Simulation summary

With r²SCAN+rVV10, we obtain for V$_5$Ti (space group C2/m, monoclinic) a density of states within about 0.2 eV of the Fermi energy of 1.633 states/eV per atom.

With HSE06, we obtain for Mg2Cd2TeS3 (space group Cm) a Hill shear modulus of 18.07 GPa, a VRH-averaged elastic modulus E of 48.58 GPa, a frequency of the highest optical mode at Γ in the computed cell of 340.7 cm-1, a MgCdS$_2$–MgCdTe$_2$ mixing energy (Cm endmembers as reference) of 34.30 meV per atom, a ν$_H$ of 0.344 and a longitudinal wave velocity of the polycrystalline aggregate of 4.403 km s⁻¹.

In the lab, ZnSe (cubic, F-43m) at ambient pressure shows a static permittivity of 9.1 (300 K). With LDA, we obtain for cubic ZnSe (at 1 GPa) a static relative permittivity of 10.

Calculations on Ni$_3$Co (space group R$\bar{3}$m, rhombohedral) with PBEsol yield an E$_{form}$ of 0.0 eV per atom.

Calculations on Zn$_3$HgSeS$_3$ (space group Pmm2, orthorhombic) with PBEsol yield a K$_0$ of 70 GPa.

Calculations on GaIn$_3$Ca$_2$Te$_8$ (space group Pm, monoclinic) with HSE06 yield a cell volume per atom of 34 Å^3/atom.

With r²SCAN+rVV10+SOC, we obtain for Hf$_2$Ge (space group I4/mcm, tetragonal) a density of states within about 0.2 eV of the Fermi energy of 0.365 states/eV per atom.

With HSE06, we obtain for BiSbO$_4$ (space group I4$_1$/a, tetragonal) a calculated band gap of 3.8 eV.

With HSE06, we obtain for Zn$_2$CdMg$_2$Se$_5$ (space group I$\bar{4}$m2, tetragonal) (remark: without LO-TO splitting) a highest optical phonon frequency at Γ of 338 cm-1.

Measurements on PbO (P4/nmm) find a volume of 19.88 Å³/atom (300 K, diffraction). With WC, we obtain for PbO (space group P4$_2$/mnm, tetragonal) a cell volume per atom of 18 Å^3/atom.

With HSE12, we obtain for Al$_3$PtRhRu (space group Amm2, orthorhombic) (+1.5% biaxial strain in the (001) plane) a cell volume per atom of 14 Å^3/atom.

Calculations on CdZn$_3$Be$_2$S$_4$Te$_2$ (space group P1, triclinic) with r²SCAN+SOC yield a cell volume per atom of 21 Å^3/atom.